BaCoInO4 in P-1; r2SCAN+U; calculated smallest direct band-gap energy Eg,dir: 0.94 eV
Cr2CoGa in Immm; r2SCAN meta-GGA; magnetization M: 0.00 μ_B/atom
TiGeMoO6 in P-1; HSE06 hybrid DFT; calculated band-gap energy: 1.26 eV
Ni3V5Te8 in Pm; r2SCAN+rVV10 (remark: the magnetic order is undecided); largest local moment: 1.84 μB; magnetization: 0.03 T; Fermi-level spin polarization magnitude: 40 %; magnetic energy difference ΔE = E_other − EFM (lowest-energy other order): -21 meV per magnetic atom
ordered Ga0.75Al0.25N in Pmn21; HSE06 hybrid DFT; calculated band-gap energy: 3.82 eV [lab value: Ga0.75Al0.25N (alloy, P63mc): band gap 3.95 eV (film, 106 nm, 300 K, spectroscopic ellipsometry)]
CoTe2 in R-3m; r2SCAN+rVV10; mass density: 6.99 g cm⁻³; cohesive energy: 3.45 eV atom⁻¹; electronic DOS g(EF): 0.521 per eV per atom [lab value: CoTe2 (marcasite, Pnnm): density 8 g/cm³ (from X-ray cell), cohesive energy 3.1 eV per atom (atomization enthalpy at 298 K, emf cell)]
CaCrSb in P-62m; r2SCAN+rVV10; calculated band-gap energy: 0.19 eV
W4Tc (100) in I4/m; r2SCAN meta-GGA; workfunction: 4.16 eV
ordered CoSn0.5Ge0.5 in P-6m2; r2SCAN meta-GGA; mass density: 8.53 g cm⁻³; energy above the lowest-energy combination of other phases: 176 meV per atom; cohesive energy: 4.02 eV atom⁻¹; electronic DOS g(EF): 0.59 per eV per atom
Ti2FeNi3ZnSn in R3m, double counting: fixed, bands: pbesol, kelvin: 600; PBEsol+DMFT at 600 K with a fixed double counting; magnetic-ion contribution to the states at the poorer edge of the DMFT gap (0 if there is no gap or a wide band sets it): 0.00 %
Cd4MnFe4Al6S20 in I-42m; r2SCAN meta-GGA (remark: the magnetic order is undecided); magnetization M: 0.14 μ_B/atom
Rb4Ti2NH2OF15 in P1; r2SCAN meta-GGA; calculated band-gap energy: 3.29 eV